DFT results

With GGA-PBEsol, we obtain for ordered PbSe$_{0.5}$Te$_{0.5}$ in Pmn2$_{1}$ a theoretical minimum direct band gap of 0.440 eV. Measurements on PbSe0.5Te0.5 (alloy, Fm-3m) find a band gap of 0.3 eV (300 K, optical gap).

With GGA-PBE, we obtain for HfNb$_{2}$O$_{10}$Zr$_{2}$ in R$\bar{3}$m (+1% equibiaxial strain in (0001)) a volume of 11 Å3/atom.

With GGA-PBE, we obtain for O$_{6}$Pb$_{2}$SnTi in Fm$\bar{3}$m (uniaxial [001] strain of +3%) an energy difference ΔE with respect to the unstrained lattice of 6.551 meV atom⁻¹ and a uniaxial stress (+ tensile, − compressive) of 5.162 GPa.

With GW (G0W0 from PBE), we obtain for ordered MoS$_{1.5}$Se$_{0.5}$ in Pmm2 a theoretical minimum direct band gap of 1.564 eV.